First-principles data

- rock-salt NaCl [Fm-3m], P = 3 GPa: SCAN volume 20 Å³/atom; vs experimental value: NaCl (Fm-3m) at ambient pressure: volume = 22.43 Å³/atom (diffraction)
- monoclinic AlCl3 [#12], under biaxial strain of +2.4% in the (001) plane: PET-MAD-S 1.6+D3(BJ) (machine-learned potential) volume 23 Å³/atom; vs experimental value: unstrained AlCl3 (C2/m): volume = 22.09 Å³/atom (diffraction)
- Ge$_{2}$N$_{2}$O [Cmc2$_{1}$], ε$_{biax}$ = +0.5% in the (001) plane: PBEsol volume 14 Å³/atom; vs experimental value: unstrained Ge2N2O (Cmc21): volume = 13.68 Å³/atom (diffraction)
- spinel mercury chromium sulfide, -3% uniaxial strain parallel to [110]: PBEsol volume 19 Å³/atom
- Sr2HfRuO6 [I4/m], +2% biaxial strain in the (100) plane: PBEsol volume 13 Å³/atom
- ordered LiTa$_{0.5}$Nb$_{0.5}$O$_{3}$ [R-3], ε$_{biax}$ = -2.4% in the (0001) plane: PBEsol volume 10 Å³/atom
- HfSSe [P-3m1]: PET-OMat-S+D3(BJ) (machine-learned potential) volume 23 Å³/atom
- HgZnSSe [P3m1], -1.5% biaxial strain in the (0001) plane: Stillinger-Weber (force field) volume 23 Å³/atom
- NdPt5 [P6/mmm], -1% uniaxial strain along [0001]: PBE volume 19 Å³/atom; vs experimental value: unstrained NdPt5 (P6/mmm): volume = 18.12 Å³/atom (diffraction)
- ordered CdSe$_{0.25}$Te$_{0.75}$ [R3m]: PBE volume 35 Å³/atom
- K$_{2}$MgPtF$_{6}$ [I4/mmm], P = 5 GPa: PBE volume 15 Å³/atom
- Zr$_{2}$NbO$_{6}$ [Immm]: PBEsol volume 11 Å³/atom
- Ga6P2AsSb3 [Pmm2]: r2SCAN volume 25 Å³/atom
- ordered In$_{0.75}$Al$_{0.25}$P [Cm]: r2SCAN volume 24 Å³/atom
- Nb$_{4}$C$_{2}$PS [P-6m2], ε$_{biax}$ = +2.4% in the (0001) plane: PBE volume 14 Å³/atom
- Mo3TaS8 [P-6m2]: GFN1-xTB (tight binding) (remark: doubtful: it relaxed to a cell whose proportions differ from the given one's by over 8%) volume 18 Å³/atom
- Sm3Ni2Hg2 [Pnma]: PBE volume 23 Å³/atom
- Cs2SnBr6 [Fm-3m]: PBE volume 40 Å³/atom
- orthorhombic platinum silicide [Pnma], P = 3 GPa: PBEsol volume 15 Å³/atom; vs experimental value: PtSi (Pnma) at ambient pressure: volume = 14.95 Å³/atom (diffraction)
- Au2Bi [Fd-3m]: TPSS volume 21 Å³/atom; vs experimental value: volume = 20.87 Å³/atom (diffraction)
- PbRu$_{3}$O$_{8}$ [C2/m], -1% uniaxial strain parallel to [001]: PBE volume 12 Å³/atom
- Al3P2As [P-3m1], +1% biaxial strain in the (0001) plane: PBEsol volume 17 Å³/atom
- ordered TaW$_{0.5}$Mo$_{0.5}$Si$_{4}$ [Cmm2], ε$_{biax}$ = -2% in the (100) plane: PBE volume 14 Å³/atom
- WZrS$_{3}$Se [P3m1], P = 4 GPa: GFN1-xTB (tight binding) volume 18 Å³/atom